DFT results

[SCAN+rVV10] ZrTiN2 (I41/amd), (001) surface, 4.4 Å film: work function φ = 2.68 eV
[DFT (r2SCAN)] Al4V5 (I4/mmm), (110)-oriented surface, 18.4 Å thick layer: work function φ = 4.64 eV
[CHGNet 0.3.0 (machine-learned potential)] tungsten(VI) oxide (Cc) (remark: doubtful): volume = 14.5 Å^3/atom; vs observed: WO3 (P21/c): volume = 13.24 Å³/atom (diffraction)
[BEEF-vdW] Mg2CaP2O8 (P-3), (10-11)-oriented surface, 11.5 Å thick layer (remark: doubtful: it includes the strain energy of another functional's geometry): E_surf = 0.62 J m⁻²